DFT results

SevenNet-0 (machine-learned potential) run on IrRh2Zn (I-4m2) finished: lowest Γ-point phonon frequency excluding acoustic modes (imaginary reported as negative) = 110.4 cm^-1
DFT (LDA) run on cubic KTaO3, optimized from Pm-3m input geometry finished: compression modulus = 220 GPa; vs observed: bulk modulus 235 GPa (cubic perovskite, adiabatic)
DFT-r2SCAN run on In3Ga2As4Sb (R3m), at 4.5 GPa (remark: without LO-TO splitting) finished: highest optical phonon frequency at Γ = 270 cm^-1
DFT-HSE06 run on LuZnNO (#123) finished: enthalpy of formation = -1.67 eV atom⁻¹
r²SCAN+D3(BJ) run on Ga3TeSe2 (#8) (remark: without LO-TO splitting) finished: highest optical phonon frequency at Γ = 302 cm^-1
DFT-r2SCAN run on Ag2HgZrS2TeSe (#1) finished: orientationally averaged effective hole mass (harmonic average) = 0.748 m_0
rVV10 run on NbBrCl (#156), lattice parameters set to VBrCl values (remark: doubtful: a missing or small moment may come from starting with too little spin, or none) finished: DOS within ~0.2 eV of E_F = 0.838 states/eV per atom, average Fermi velocity = 3.824 10⁵ m/s
DFT-r2SCAN run on Nb2C (#58) finished: a = 4.940 Å, unit-cell parameter b = 5.527 Å, cell parameter along the c axis = 3.078 Å, density = 7.817 g/cm³, average nearest-neighbor distance = 2.171 Å; vs observed: Nb2C (β, hexagonal): density 7.85 g/cm³ (X-ray density)
rVV10 run on Sb4Se4BrCl3 (P3m1) finished: lowest Γ-point phonon frequency excluding acoustic modes (imaginary reported as negative) = 53.83 cm^-1
DFT-r2SCAN run on TaRuAs (#216) finished: enthalpy of formation = -0.52 eV atom⁻¹
SG4 run on La4AuGa (#123) finished: enthalpy of formation = -0.42 eV atom⁻¹
BEEF-vdW run on Heusler HfPd2Sn finished: lowest Γ-point phonon frequency excluding acoustic modes (imaginary reported as negative) = 94.41 cm^-1
r²SCAN+D3(BJ) run on t-Se finished: V/N = 27.1 Å^3/atom; vs observed: volume 27.26 Å³/atom (diffraction)
rVV10 run on PtAgC4N4 (#63), lattice parameters set to NiAgC4N4 values finished: calculated VBM–CBM gap = 0.00 eV
MS-PBEl run on FeMn2CoAl2 (#139) (remark: doubtful: it includes the strain energy of another functional's geometry) finished: enthalpy of formation = -0.20 eV atom⁻¹
PBEsol+DMFT run on MoIr (#187) finished: largest paramagnetic-state d-shell local moment at long times = 0.110 μB, maximum equal-time d-shell moment = 1.768 μB, quasiparticle mass enhancement = 1.070